Simulation summary

Q: What does PBEsol give for molybdenum ruthenium silicide (MoRu3Si4) in P-6m2?
A: The theoretical density is 7.909 g/cm^3, the mean NN distance is 2.457 Å, the cell length a is 5.901 Å, the cell length c is 3.562 Å, the mean Ru–neighbor distance (6 nearest neighbors) is 2.454 Å and the mean Mo–neighbor distance (6 nearest neighbors) is 2.497 Å.

Task: estimate the PBEsol result for Sn substituting for Cd (Sn_Cd) (site 2 of 3) in ordered Cd0.5Zn0.5O in P3m1 (Sn doping level: 11.1%).
Answer: calculated energy gap between occupied and unoccupied states 0.000 eV

When ZrO2 (P42/nmc) is measured, the volume is 11.16 Å³/atom (diffraction).
Task: estimate the PBEsol result for zirconium oxide (ZrO2) in P4_2/nmc (remark: doubtful).
Answer: atomic volume 11 Å^3/atom

Task: estimate the PBE result for neutral C in an interstitial position (C_i) in EuGe2-type CaSi2 (27-atom supercell).
Answer: DOS within ~0.4 eV of EF 0.189 states/eV per atom

Q: What does r2SCAN give for the (010) ordered W0.5Mo0.5 surface in Cmmm (thickness t = 6.7 Å)?
A: The calculated E_gap is 0.0 eV.

Q: What does PBEsol give for the (100) ordered Cd0.8Hg0.2Te surface in I-4 (thickness t = 5.1 Å)?
A: The specific surface energy is 0.4 J/m2.

Task: estimate the SevenNet-l3i5+D3(BJ) (machine-learned potential) result for a neutral O-site vacancy (V_O) (next to 1 Nb) in lead scandium niobium oxide (Pb2ScNbO6) in Amm2 (30-atom simulation cell, with respect to the elemental phases).
Answer: defect formation energy 4.7 eV

Q: What does PBEsol give for the (001) Cu surface (thickness t = 10.7 Å)?
A: The mean NN distance is 2.492 Å, the extent of the slab's atomic coordinates along the surface normal is 8.795 Å and the shortest interatomic distance is 2.480 Å.

Q: What does PBE give for HfSi2N4 in Pm (remark: doubtful: it includes the strain energy of another functional's geometry)?
A: The heat of formation is -1.2 eV per atom.

Q: What does HSE06 give for tin niobium vanadium sulfide (SnNbVS6) in Cm?
A: The net magnetization is 0.2 Bohr magnetons per atom.

Q: What does PBEsol give for the (11-20) ordered Sn0.25Si0.25Ge0.5 surface in R3m (H-passivated thin film, t = 6.2 Å)?
A: The electron affinity is 3.4 eV.

Task: estimate the PBE result for ordered KCl0.8Br0.2 in R-3m.
Answer: atomic volume 33 Å^3/atom

Q: What does GFN1-xTB (tight binding) give for B substituting for Si (B_Si) (site 2 of 6) in C2Si3 in Cm (B doping level: 16.7%)?
A: The DOS within ~0.4 eV of EF is 0.188 states/eV per atom.

Q: What does rev-vdW-DF2 give for ZrMoS4 in P-6m2?
A: The cell length a is 3.359 Å and the cell length c is 12.27 Å.

Q: What does r2SCAN give for platinum tantalum silicide (Pt6Ta2Si) in P-6 (remark: doubtful: it includes the strain energy of another functional's geometry)?
A: The heat of formation is -0.5 eV per atom.

Task: estimate the PBEsol+D3 result for Sb substituting for Mg in MgCdTe2 in R3m (under -2% of biaxial strain in the (0001) plane ({111} on the underlying cubic axes), 1 in 7) (remark: doubtful: it includes the strain energy of another functional's geometry).
Answer: energy of substitution 3.4 eV

Q: What does PBEsol give for the (100) NbTaAsP surface in Imm2 (thickness t = 6.7 Å)?
A: The electron work function is 4.8 eV.

Task: estimate the PBE+D3(BJ) result for a sheet of HfTiS4 in P2/m (2 layers).
Answer: mean NN distance 2.448 Å, vertical distance between the top and bottom atoms 8.597 Å and mean interlayer distance 5.672 Å

Task: estimate the PBE result for neutral H in an interstitial position (H_i) in Zr-Ga compound ZrGa3 in C2/m (32-atom supercell).
Answer: DOS within ~0.4 eV of EF 0.244 states/eV per atom

Q: What does LDA give for CdCs2SeSO6 in R3m (remark: doubtful: it includes the strain energy of another functional's geometry)?
A: The ΔE_mix vs. R-3m Cs2CdSe2O6 and R-3m Cs2CdS2O6 is 1.923 meV atom⁻¹.

Task: estimate the PBE result for a neutral Nb vacancy in TaNbC2 in P3m1 (36-atom cell, from the pure elements).
Answer: defect formation energy 5.0 eV

Task: estimate the PBEsol result for the (010) surface of Ca-Sn compound CaSn in Cmcm (thickness t = 5.6 Å).
Answer: electron work function 2.5 eV

Task: estimate the HSE06@PBE result for Be4Ca2As3P in Cm.
Answer: calculated E_gap 1.3 eV

Q: What does MACE-MPA-0+D3(BJ) (machine-learned potential) give for TiHfGe2O8 in P-1?
A: The atomic volume is 10 Å^3/atom.

Task: estimate the PW91 result for As substituting for Si (next to 1 Mo, 5 Si and 4 W) in W3MoSi8 in Cmmm (1 in 24).
Answer: DOS within ~0.4 eV of EF 0.161 states/eV per atom

Task: estimate the LDA result for a neutral N-site vacancy (V_N) in willemite-II Si3N4 in I-43d (supercell size: 28 atoms, chemical potential limit: Si-rich) (remark: doubtful: it includes the strain energy of another functional's geometry).
Answer: defect formation energy 3.5 eV

Task: estimate the r2SCAN result for yttrium scandium indium nitride (Y2Sc3InN6) in Pm.
Answer: atomic volume 15 Å^3/atom

Task: estimate the MACE-MPA-0 (machine-learned potential) result for the (100) Al3N2As surface in Imm2 (thickness t = 9.9 Å).
Answer: specific surface energy 1.1 J/m2

Q: What does r2SCAN give for the (001) surface of titanium niobium nitride (TiNbN2) in I4_1/amd (thickness t = 8.6 Å)?
A: The mean NN distance is 2.114 Å, the extent of the slab's atomic coordinates along the surface normal is 6.806 Å and the shortest interatomic distance is 2.028 Å.

Task: estimate the PBE result for platinum nickel silicide (PtNiSi2) in Pmn2_1 ((010) biaxial strain ε∥ = -3.6%, ordered-cell indexing).
Answer: cell length a 3.395 Å, b-axis lattice constant 5.623 Å and cell length c 5.627 Å

Task: estimate the PBE+D3(BJ) result for TaMoS3Te in P3m1.
Answer: cell length a 3.313 Å and cell length c 12.33 Å

Q: What does optB86b-vdW give for a neutral Te-on-Ge antisite (Te_Ge) in a sheet of GeSb2Te4 (28-atom simulation cell, with respect to the elemental phases) (remark: doubtful: it includes the strain energy of another functional's geometry)?
A: The defect formation energy is 0.8 eV.